Crystal	Space group	Case	Functional	Remark	Magnetization M [μ_B/atom]	lab value
TiCoAl2	Fm-3m	on the lattice of FeCoAl2	GGA-PBEsol	-	0.32	-
tetragonal Ba3CrO4F	I4/mcm	-	r²SCAN	-	0.00	-
FeCoB2	P21/m	-1.2% biaxial strain in the (010) plane	GGA-PBEsol	-	0.00	-
trigonal Mn2BiCl	P3m1	pressure: 6 GPa	GGA-PBE	-	0.00	-
Fe6PtGe	P4/mmm	-	WC	-	1.80	-
monoclinic Ru7Fe5B3	P2/m	-	GGA-PBE	-	0.00	-
tetragonal MnFeNi6	P4/mmm	+0.5% (001) biaxial strain	GGA-PBE	-	1.25	-
KTiPCl	R3m	on the lattice of KTiPBr	GGA-PBE	-	0.25	-
cubic perovskite BaRuO3	Pm-3m	-	HSE	-	0.40	saturation moment per atom 0.16 μB (3C cubic perovskite)
Mo2NiB	I-4	-	GGA-PBE	-	0.00	-
rhombohedral LaVO3	R-3c	-	AM05	-	0.40	-
orthorhombic FeCoPd	Pmm2	-	GGA-PBE	-	1.63	-
tetragonal GaVS2Se2	P-4m2	-3% (001) biaxial strain	PBE+D3(BJ)	-	0.16	-
hexagonal MnFeGe2	P6/mmm	-0.5% (0001) biaxial strain	GGA-PBE	-	0.72	-
monoclinic Ba2H6CoO6	P2_1/c	+3.6% (010) biaxial strain	r²SCAN	-	0.20	-
hexagonal ZrFe6Ge6	P6/mmm	+2.4% (11-20) biaxial strain, out-of-plane dimension fixed	r²SCAN	-	1.16	-
monoclinic Co4B3	C2/c	+3% strain along the [010] axis, no transverse cell relaxation	GGA-PBEsol	-	0.15	-
1T-VS2	P-3m1	-	r2SCAN+rVV10	-	0.32	-
CuAuReCl6	R3	-	LDA	-	0.33	-
Fe	Im-3m	started as Fmmm	LDA	-	1.96	saturation moment per atom 2.22 μB (bulk)
hexagonal WVS4	P-6m2	-	HSE	-	0.17	-
MnCuAl2	P4/mmm	-	GGA-PBE	-	0.54	-
hexagonal WReSe4	P-6m2	-	rev-vdW-DF2	-	0.07	-
orthorhombic PdNi2	Immm	-1% (010) biaxial strain	GGA-PBEsol	-	0.55	-
monoclinic TiVO4	Pc	-1.5% (010) biaxial strain	PW91	-	0.17	-
CrNbCSi	R3m	-1.6% biaxial strain in the (0001) plane	vdW-DF-cx	-	0.06	-
ScCr3ZnO8	P63mc	-	PBE+U	-	0.54	-
cubic YTi4Cu3O12	Im-3	ε_[111] = -0.8%, uniaxial	GGA-PBEsol	-	0.00	-
orthorhombic MnVC2	Amm2	-	r²SCAN	doubtful	0.41	-
cubic SiNi3	Pm-3m	lattice parameters set to PtNi3 values	GGA-PBE	-	0.00	-
monoclinic HfV3O8	C2/m	-	SCAN	-	0.25	-
cubic AlMoCo4	F-43m	-	LDA (VWN)	-	0.00	-